CaMnSi$_2$O$_6$ in R-3
functional: DFT-PBEsol
average volume per atom: 12.4 Å³ per atom
experimental value: CaMnSi2O6 (C2/c): volume = 11.48 Å³/atom (diffraction)

herzenbergite (stannous sulfide), (010) biaxial strain, ε = -2.4%
functional: vdW-DF-cx
remark: doubtful: it relaxed to a cell whose proportions differ from the given one's by over 8%
average volume per atom: 22.8 Å³ per atom
experimental value: unstrained SnS (Pnma): volume = 24.19 Å³/atom (diffraction)

cubic antiperovskite Ca$_3$SnO, (110) biaxial strain, ε = +0.75%
functional: PET-OMat-S+D3(BJ) (machine-learned potential)
average volume per atom: 22.1 Å³ per atom
experimental value: unstrained Ca3SnO (Pm-3m): volume = 22.59 Å³/atom (diffraction)

Ta$_{10}$PdPt in C2/m
functional: DFT-HSE06
average volume per atom: 17.4 Å³ per atom

ordered Si$_{0.5}$Ge$_{0.25}$Sn$_{0.25}$ in R3m, 2 GPa
functional: WC
average volume per atom: 23.3 Å³ per atom

SbSO in I4/mmm
functional: AM05
average volume per atom: 17.5 Å³ per atom

Sr$_2$AlBiO$_6$ in I4/m
functional: vdW-DF-cx
average volume per atom: 12.7 Å³ per atom

HfZnIn in P6$_3$/mmc
functional: DFT-r2SCAN
average volume per atom: 19.0 Å³ per atom

triiron silicide (Fe$_3$Si) in Fm-3m, -0.8% axial strain in the [001] direction
functional: DFT-HSE06
remark: doubtful
average volume per atom: 12.3 Å³ per atom
experimental value: unstrained Fe3Si (Fm-3m): volume = 11.34 Å³/atom (diffraction)

Sr$_2$Sb in I4/mmm
functional: GAM
average volume per atom: 40.1 Å³ per atom
experimental value: volume = 36.29 Å³/atom (diffraction)

TlFeB2O6 in R-3
functional: DFT-PBEsol
remark: not the ground state
average volume per atom: 10.2 Å³ per atom

CaYSb in P4/nmm
functional: DFT-r2SCAN
average volume per atom: 30.1 Å³ per atom

VNb$_2$C$_2$ in R-3m
functional: DFT-PBEsol
average volume per atom: 11.8 Å³ per atom

BaIr$_2$Sb$_2$ in I4/mmm
functional: SCAN+rVV10
average volume per atom: 24.1 Å³ per atom

LiVOsSn in F-43m
functional: DFT (LDA)
average volume per atom: 14.2 Å³ per atom

HfCoNiSi$_2$ in I-4m2
functional: DFT-PBEsol
average volume per atom: 13.1 Å³ per atom

KIO3 in Pmn21
functional: PBE0-1/3+SOC
average volume per atom: 18.0 Å³ per atom
experimental value: KIO3 (P1): volume = 17.76 Å³/atom (diffraction)

FeIr2Rh in I-4m2
functional: HISS
average volume per atom: 13.5 Å³ per atom

MgBeSi$_2$As$_4$ in I-4
functional: DFT-PBEsol
average volume per atom: 21.1 Å³ per atom

BaVZnF6 in P312
functional: r2SCAN+D3(BJ)
average volume per atom: 15.7 Å³ per atom

Li$_2$RaSiS$_4$ in I-42m
functional: PBEsol+SOC
average volume per atom: 22.2 Å³ per atom

Heusler TiCu$_2$Al, (001) biaxial strain, ε = +0.8%
functional: MS0
average volume per atom: 13.3 Å³ per atom
experimental value: unstrained TiCu2Al (Fm-3m): volume = 13.66 Å³/atom (diffraction)

BaCaAuAs in F-43m
functional: DFT-PBEsol
average volume per atom: 26.8 Å³ per atom

La5LuBi2O6 in Cm
functional: MACE-MPA-0 (machine-learned potential)
average volume per atom: 22.3 Å³ per atom

molybdenum(IV) selenide (MoSe$_2$) in P6$_3$mc
functional: SCAN+rVV10
average volume per atom: 20.2 Å³ per atom

oxygen (O) in Cmme
functional: BEEF-vdW
average volume per atom: 13.3 Å³ per atom

GaPS2TeSe in P1
functional: PET-OMAD-S (machine-learned potential)
average volume per atom: 25.3 Å³ per atom

HgZnSeTe in P3m1
functional: DFT-HSE06
average volume per atom: 29.1 Å³ per atom

Cs2PbSeSO8 in R3m
functional: DFT (LDA)
average volume per atom: 16.3 Å³ per atom

Mg$_4$S$_5$O$_3$ in R3
functional: DFT-r2SCAN
average volume per atom: 15.0 Å³ per atom

ordered InAs$_{0.2}$Sb$_{0.8}$ in I-4m2
functional: DFT-PBEsol
average volume per atom: 33.3 Å³ per atom

AgSn$_2$ in C2/m
functional: mBEEF
average volume per atom: 23.2 Å³ per atom